Simulation summary

- LaScSe₂ [R3m, no. 160], lattice fixed to that of YScSe₂: optB86b-vdW computed energy band gap 0.0 eV
- BaGd₂O₃ [C2/m, no. 12]: r²SCAN computed energy band gap 0.0 eV
- AuGaS₂ [R-3m, no. 166]: LAK computed energy band gap 1.3 eV
- Ti₄NiCu [P4/mmm, no. 123]: r²SCAN computed energy band gap 0.0 eV
- ordered Ga₀.₅Al₀.₅N [Pmn2₁, no. 31], (001) biaxial strain, ε = -3%: DD-RSH-CAM computed energy band gap 5.0 eV
- Ti₃W₅ [Cmmm, no. 65]: HISS computed energy band gap 0.0 eV
- AlBN₂ [R3m, no. 160], ε = +1.5% along [0001], all other strain components zero: HSE computed energy band gap 4.1 eV
- MgHgTe2 [P3m1], at 2 GPa: r²SCAN computed energy band gap 0.7 eV
- LaPbO₂Cl [I4mm, no. 107]: HSE computed energy band gap 4.1 eV
- Pt₇Ni₂ [P-31m, no. 162], under biaxial strain of +2.4% in the (11-20) plane, other dimensions fixed: HSE computed energy band gap 0.0 eV
- ordered In₀.₇₅Ga₀.₂₅As [P-4m2, no. 115], (110) biaxial strain, ε = -0.75%: LC-ωPBE computed energy band gap 5.1 eV; vs experiment: unstrained In0.75Ga0.25As (alloy, F-43m): band gap 0.57 eV (12 K, band-to-band photoluminescence peak)
- zinc-blende AlN: TASK computed energy band gap 4.6 eV; vs experiment: band gap 5.34 eV (zinc blende, indirect)
- MgRh₅ [R32, no. 155], under an applied pressure of 3 GPa: r²SCAN computed energy band gap 0.0 eV
- AgYTe₂ [R3m, no. 160]: B3LYP computed energy band gap 1.7 eV
- CuSiAsS [R3m, no. 160]: HSE computed energy band gap 1.0 eV
- galena (PbS) [Fm-3m, no. 225]: GW (G0W0@r2SCAN) computed energy band gap 1.1 eV; vs experiment: band gap 0.4 eV (bulk)
- Rb₂WOCl₅ [I4mm, no. 107], ε_[001] = +0.75%, uniaxial: GGA-PBEsol computed energy band gap 0.0 eV
- PdFeOTe [P4/nmm, no. 129], ε = -1.5% along [110], all other strain components zero: PBEsol+SOC computed energy band gap 0.0 eV
- HfRuIrSi2 [I-4m2]: HISS computed energy band gap 0.0 eV
- Zn₂SnSiAs₄ [I-42m, no. 121], (001) biaxial strain, ε = -0.8%: GGA-PBEsol (remark: doubtful: the gap is so narrow that the bands may be crossed or inverted) computed energy band gap 0.1 eV
- HfTi4ZrN6 [P4/mmm]: GGA-PBEsol computed energy band gap 0.0 eV
- RbC₂O₂ [C2/m, no. 12], lattice fixed to that of CsC₂O₂: HSE computed energy band gap 4.3 eV
- CaGeO₂S [P4mm, no. 99]: HSE computed energy band gap 1.1 eV
- LaCoSi [P4/nmm, no. 129], lattice fixed to that of YCoSi: SOGGA computed energy band gap 0.0 eV
- Sc2CH2 [P-3m1]: HLE17 computed energy band gap 0.0 eV
- CaAuC₂ [Amm2, no. 38], lattice fixed to that of CaNiC₂: HSE03 computed energy band gap 0.0 eV
- Y₂CuO₂ [I4/mmm, no. 139]: r²SCAN computed energy band gap 0.0 eV
- BeMgZn2S4 [P-42m], -1.5% biaxial strain in the (100) plane, other dimensions held: HSE computed energy band gap 4.3 eV
- V₂Ru₃Zn [P4/mmm, no. 123], ε_[001] = -0.8%, uniaxial: HSE12 computed energy band gap 0.0 eV
- CsNO2 [Amm2]: PBEsol+D3 computed energy band gap 2.2 eV
- NaScPb₂O₆ [R3, no. 146], under biaxial strain of +1% in the (10-10) plane, other dimensions fixed: HSE computed energy band gap 1.9 eV
- Na₃AuC₄N₄ [R3c, no. 161]: r2SCAN0 computed energy band gap 6.6 eV